Simulation summary

1. Sr2Mn3As2O2 (space group I-4m2, No. 119), at the lattice parameters of Ba2Mn3As2O2: PBEsol+U electronic density of states near the Fermi level (within about 0.2 eV) 0.104 states/eV per atom, degree of spin polarisation around EF 7.01 %, maximum spin magnetic moment on a single atom 4.578 μ_B; vs lab value: unstrained Sr2Mn3As2O2 (I4/mmm): ordered moment = 3.5 μB (for Mn, 4 K, neutron powder diffraction)
2. La2GaCoO6 (space group R-3), on the lattice of La2InGaO6: PBEsol+SOC electronic density of states near the Fermi level (within about 0.2 eV) 0.823 states/eV per atom, maximum spin magnetic moment on a single atom 2.567 μ_B, maximum absolute m_orb over all atomic sites 0.203 μ_B
3. SnGe5Pb2 (space group Cmm2, No. 35): r²SCAN electronic density of states near the Fermi level (within about 0.2 eV) 0.101 states/eV per atom
4. MoAl (space group Cm, No. 8): r²SCAN electronic density of states near the Fermi level (within about 0.2 eV) 0.650 states/eV per atom, direction-averaged Drude plasma frequency 2.888 eV, product of resistivity and electron mean free path, averaged over directions 15.82 10⁻¹⁶ Ω m²
5. CaAgGe (space group P63/mmc): HISS+SOC (remark: doubtful) electronic density of states near the Fermi level (within about 0.2 eV) 0.454 states/eV per atom
6. Au6Ag (space group P4/mmm, No. 123): SOGGA electronic density of states near the Fermi level (within about 0.2 eV) 0.254 states/eV per atom
7. Ti2MoSi (space group Ama2, No. 40): r²SCAN electronic density of states near the Fermi level (within about 0.2 eV) 1.119 states/eV per atom
8. Au2Pd3In (space group P-6m2): PBEsol electronic density of states near the Fermi level (within about 0.2 eV) 1.216 states/eV per atom, G_VRH 23.80 GPa, VRH-averaged elastic modulus E 67.73 GPa, elastic modulus C11 189.3 GPa, elastic modulus C12 140.2 GPa, elastic modulus C13 121.3 GPa
9. HfRu2Ti (space group P4/mmm, No. 123): PBEsol electronic density of states near the Fermi level (within about 0.2 eV) 0.247 states/eV per atom, direction-averaged Drude plasma frequency 4.665 eV, free-carrier plasma energy in the ab plane 4.646 eV, intraband plasma energy for polarisation parallel to the c axis 4.701 eV, product of resistivity and electron mean free path, averaged over directions 16.55 10⁻¹⁶ Ω m², bulk resistivity × MFP, basal plane 16.68 10⁻¹⁶ Ω m²
10. RhTi3 (space group Pm-3m, No. 221), at the lattice parameters of RhAl3: r²SCAN electronic density of states near the Fermi level (within about 0.2 eV) 1.502 states/eV per atom, average electron speed at the Fermi level 2.957 10⁵ m/s
11. ScCoC2 (space group Amm2, No. 38): optB88-vdW electronic density of states near the Fermi level (within about 0.2 eV) 0.404 states/eV per atom, average electron speed at the Fermi level 2.618 10⁵ m/s
12. Ta2WVC2 (space group Pm, No. 6): v2-sregTM electronic density of states near the Fermi level (within about 0.2 eV) 0.415 states/eV per atom
13. TaNb2Au6 (space group R-3m, No. 166), at 8 GPa: HSE06 electronic density of states near the Fermi level (within about 0.2 eV) 0.210 states/eV per atom
14. WPd2 (space group Immm, No. 71), biaxial ε∥ = +1%, (001) plane: r2SCAN-L electronic density of states near the Fermi level (within about 0.2 eV) 0.592 states/eV per atom, average electron speed at the Fermi level 4.927 10⁵ m/s, strain energy 3.692 meV atom⁻¹, average in-plane stress (tensile positive) 4.464 GPa
15. HfTa2N (space group P4/nmm, No. 129): MS1 electronic density of states near the Fermi level (within about 0.2 eV) 0.620 states/eV per atom
16. PtTe (space group R-3m, No. 166), biaxial ε∥ = +0.8%, (0001) plane: LDA (VWN) electronic density of states near the Fermi level (within about 0.2 eV) 0.474 states/eV per atom, average electron speed at the Fermi level 7.857 10⁵ m/s
17. W5Mo (space group P4/mmm, No. 123), at the lattice parameters of Nb5Mo: r2SCAN+SOC electronic density of states near the Fermi level (within about 0.2 eV) 0.445 states/eV per atom
18. HfTaIn4 (space group P4/mmm, No. 123): HSE06 electronic density of states near the Fermi level (within about 0.2 eV) 0.375 states/eV per atom
19. LaPdIn2Si (space group Imm2, No. 44): TM electronic density of states near the Fermi level (within about 0.2 eV) 0.261 states/eV per atom
20. TaZn5 (space group P-62m, No. 189), at the lattice parameters of TaAu5: PBEsol electronic density of states near the Fermi level (within about 0.2 eV) 0.793 states/eV per atom, direction-averaged Drude plasma frequency 4.324 eV, free-carrier plasma energy in the ab plane 3.890 eV, intraband plasma energy for polarisation parallel to the c axis 5.081 eV, product of resistivity and electron mean free path, averaged over directions 10.49 10⁻¹⁶ Ω m², bulk resistivity × MFP, basal plane 13.12 10⁻¹⁶ Ω m²
21. ruthenium monosilicide (space group Immm, No. 71): r²SCAN electronic density of states near the Fermi level (within about 0.2 eV) 0.392 states/eV per atom, average electron speed at the Fermi level 4.607 10⁵ m/s
22. LaCoGe3 (space group I4mm): mBEEF electronic density of states near the Fermi level (within about 0.2 eV) 0.352 states/eV per atom
23. D019 Mg3Y: r²SCAN electronic density of states near the Fermi level (within about 0.2 eV) 0.757 states/eV per atom
24. A15 triniobium tin (space group Pm-3n, No. 223), -2% [111] uniaxial strain: rSCAN electronic density of states near the Fermi level (within about 0.2 eV) 1.284 states/eV per atom